Computed values

1. rhombohedral ordered Ga$_{0.5}$Al$_{0.5}$P$_{0.5}$As$_{0.5}$ (R3m), ε_[0001] = -1%, uniaxial: HLE16 calculated energy gap 1.74 eV
2. cubic Ta$_3$Rh (Fm$\bar{3}$m): HSEsol calculated energy gap 0.00 eV [measured: Ta3Rh (A15, Pm-3n): band gap 0 eV (a metal, no gap)]
3. Pd5SnAs (P4/mmm): HISS calculated energy gap 0.00 eV
4. orthorhombic MgZn$_2$O$_3$ (Cmc2$_1$): DSH calculated energy gap 4.91 eV [measured: MgZn2O3 (alloy, P63mc): band gap 3.99 eV (film, optical transmission)]
5. tetragonal LiCdPS$_4$ (I$\bar{4}$), keeping the LiCdPSe$_4$ lattice: WC calculated energy gap 2.52 eV
6. tetragonal Ba$_2$As (I4/mmm), +1.5% (100) biaxial strain: HSE calculated energy gap 0.00 eV
7. rhombohedral Ba$_3$SiS$_4$O (R3m), keeping the Ba$_3$GeS$_4$O lattice: TASK calculated energy gap 4.47 eV
8. trigonal ordered Cd$_{0.5}$Mg$_{0.5}$Se$_{0.25}$Te$_{0.75}$ (P3m1), +4.5% shear, axes [1$\bar{1}$00] and [11$\bar{2}$0]: DFT-LDA calculated energy gap 0.87 eV
9. Cu3Al5 (P-6m2), on the lattice of Ag3Al5: optB86b-vdW calculated energy gap 0.00 eV
10. TaVGa2 (Pm): GGA-PBEsol calculated energy gap 0.00 eV
11. rhombohedral In$_3$GaAl$_3$As$_7$ (R3m), keeping the In$_3$GaAl$_3$Sb$_7$ lattice: HSE calculated energy gap 0.00 eV
12. rhombohedral BaRuAs$_2$ (R$\bar{3}$m): HSE calculated energy gap 0.00 eV
13. tetragonal Rb$_2$TiBr$_2$Cl$_4$ (I4/mmm): r²SCAN calculated energy gap 2.04 eV
14. ZrPtGe (F-43m): r²SCAN-L calculated energy gap 1.20 eV
15. monoclinic ordered Zn$_{0.25}$Cd$_{0.25}$Hg$_{0.5}$Se$_{0.25}$S$_{0.5}$Te$_{0.25}$ (Pm): r²SCAN (remark: doubtful: the gap is so narrow that the bands may be crossed or inverted) calculated energy gap 0.04 eV
16. orthorhombic CaHN (Pnma): revM06 calculated energy gap 5.14 eV